DFT results

compound  symmetry  system  functional  remark  result  experimental value
InB₂AlN₄  P4̄m2, tetragonal  -  MACE-MPA-0 (machine-learned potential)  -  lowest zone-center optical phonon frequency (negative if imaginary) 130.3 cm⁻¹  -
BN  P6₃/mmc, hexagonal  -1% equibiaxial strain in (0001)  rVV10  without LO-TO splitting  top zone-centre optical mode 1386 cm⁻¹  unstrained BN (hexagonal, AA' stacking, P63/mmc): highest zone-centre phonon 1367 cm⁻¹ (infrared spectroscopy)
B2 YZn  -  +1% equibiaxial strain in (111)  PBE  without LO-TO splitting  top zone-centre optical mode 156 cm⁻¹  -
RuNiSi₂  P2₁, monoclinic  -  SevenNet-l3i5 (machine-learned potential)  -  bulk modulus B 214 GPa  -